First-principles data

r2SCAN+U gives thallium cobalt trichloride (TlCoCl₃) (Pbca, no. 61) a first-order pressure coefficient of the electronic gap of -55.4 meV/GPa, a computed V(dE_g/dV) of 1.22 eV, a computed dE_g^dir/d ln V of 1.13 eV, a volume scaling exponent of the magnetic moment of 0.05 and a bulk modulus B of 22.0 GPa. GW (G0W0@r2SCAN) predicts that Hg3SiS2F6 (P-3m1) has a computed minimum direct band gap of 5.52 eV, a QP renormalization factor Z_VBM of 0.78, a Z_CBM of 0.81, a computed E_gap with SO coupling of 5.17 eV and a computed direct band gap with SOC of 5.53 eV. r2SCAN gives Ba3InSn8 (P3m1) an ε_2^inter(3 eV) of 11 and an ε_2^inter(5 eV) of 3.8. r2SCAN gives HfWGa (Pmmn) an E_f of -0.32 eV per atom. r2SCAN+rVV10 predicts that C₁₂H₆N₂O₂S₂ (P2₁/c, no. 14) has a computed minimum direct band gap of 1.12 eV. r2SCAN+rVV10 gives Ra₃SrSe₄ (Cmmm, no. 65) an electron density-of-states effective mass of 0.66 m0, an effective conduction band density of states (300 K) of 1.3e+19 per cm³, an energy difference between the first and second conduction bands of 0.05 eV, an effective mass of a hole (m*_h) of 0.89 m0, a m*_DOS,h of 3.1 m0 and a hole effective density of states (Nv) at 300 K of 1.3e+20 per cm³. r2SCAN+U shifted to the HSE06 gap gives KMgUCl6 (P-31c) a n_⊥c (λ = 589 nm) of 1.72 and a real part of the refractive index for E ∥ c at 589 nm of 1.68. r2SCAN predicts that Hf₂Ni₂Bi (P4/mbm, no. 127) has a bulk elastic modulus of 139 GPa. r2SCAN gives Y₂Ga₃Al (Fmmm, no. 69) an ε_2^inter(3 eV) of 15 and an ε_2^inter(5 eV) of 8.4. r2SCAN gives TiNb₁₀ (C2/m, no. 12) a Ti 3d partial density of states at the Fermi level per eV per Ti atom of 1.72 and a Nb 4d partial density of states at the Fermi level per eV per Nb atom of 1.19. r2SCAN predicts that Sc4Ru2In5 (P2/m) has a real permittivity ε′ at 633 nm of -4.3 and an ε_2 at 633 nm of 17. r2SCAN predicts that Zr4BN (Imma) has an electronic density of states at the Fermi level N(E_F) of 0.34 per eV per atom. r2SCAN+rVV10 predicts that Sr₂CeThAs₄ (P2/m, no. 10) has a first-order pressure coefficient of the electronic gap of 11.3 meV/GPa, a computed V(dE_g/dV) of -0.72 eV, a computed dE_g^dir/d ln V of -1.12 eV and a bulk modulus B of 63.4 GPa. r2SCAN gives NiAuSe4 (P2/m) a DOS at E_F with SOC of 0.24 per eV per atom. r2SCAN+rVV10 gives YInS₃ (Ama2, no. 40) an E_f of -1.53 eV per atom. r2SCAN gives Cr₂Pd₈As (Immm, no. 71) a ρ × λ (worst axis) of 27.3 ×10⁻¹⁶ Ω m². r2SCAN gives LaYAuGa (F4̄3m, no. 216) a cell volume per atom of 25.3 A^3/atom. r2SCAN predicts that La₃Au₅Zn₆ (Immm, no. 71) has a cell volume per atom of 20.1 A^3/atom. r2SCAN predicts that La3Pt2Ga9 (Immm) has a plasma energy of 3.45 eV, a √⟨v_F²⟩ of 5.26 ×10⁵ m/s, a product of resistivity and mean free path of 23.0 ×10⁻¹⁶ Ω m², a lowest free-carrier plasma energy of 2.55 eV, a maximum plasma frequency of 3.94 eV and a best-axis ρλ of 18.1 ×10⁻¹⁶ Ω m². r2SCAN gives Sr2Pt4In3Sb (P-4m2) an ε_2^inter(0.5 eV) of 76, an ε_2^inter(0.75 eV) of 39, an ε_2^inter(1 eV) of 32, an ε_2^inter(1.25 eV) of 35, an ε_2^inter(1.5 eV) of 32 and an ε_2^inter(2 eV) of 13. r2SCAN gives Mg5In2Ga5 (C2/m) a Ga 4p PDOS per atom integrated over occupied states of 2.4 and a barycentre of the filled part of the Ga 4p band referenced to the Fermi energy of -3.38 eV. r2SCAN gives Mg2CdS3 (Fdd2) a first-order pressure coefficient of the electronic gap of 65.5 meV/GPa, a computed V(dE_g/dV) of -3.92 eV, a computed dE_g^dir/d ln V of -3.92 eV and a bulk modulus B of 59.9 GPa. r2SCAN predicts that Np₂H₄S (R3̄m, no. 166) has a S 3p PDOS per atom integrated over occupied states of 4.4 and a centroid of the occupied S 3p PDOS (E_VBM = 0) of -3.92 eV. r2SCAN predicts that TaAl (Cmcm) has a small-sphere absorption in water over the 400–700 nm range of 12 μm²/μm³ and a small-sphere absorption in water over the 700–1350 nm range of 5.0 μm²/μm³. r2SCAN gives NbCoIr₂ (Amm2, no. 38) a volume scaling exponent of the magnetic moment of 2.16 and a bulk modulus B of 279 GPa. r2SCAN predicts that BaPuO₂N (P4/mmm, no. 123) has an effective hole mass parallel to the ab plane of 1.9 m0 and a c-axis hole effective mass of 5.4 m0. r2SCAN predicts that Ba₄YSn₃O₁₂ (Im3̄m, no. 229) has an elastic constant C11 of 271 GPa, an elastic constant C12 of 79.8 GPa and an elastic constant C44 of 73.7 GPa. HSE06 gives CuAsP (P2₁/c, no. 14) a computed energy gap of 1.28 eV. r2SCAN gives K₁₄ZnGe₁₆ (Pmn2₁, no. 31) a cell volume per atom of 32.3 A^3/atom. Measurements on it find a volume of 31.89 Å³/atom (150 K, diffraction). HSE06 gives SnF4 (I4/mmm) a computed energy gap of 5.67 eV. r2SCAN gives Zr2Se2S (C2/c) a computed energy gap of 0.00 eV. r2SCAN+rVV10 shifted to the HSE06 gap gives Tl₂TaSCl₅ (I4mm, no. 107) a n_⊥c (λ = 589 nm) of 2.24 and a real part of the refractive index for E ∥ c at 589 nm of 2.38.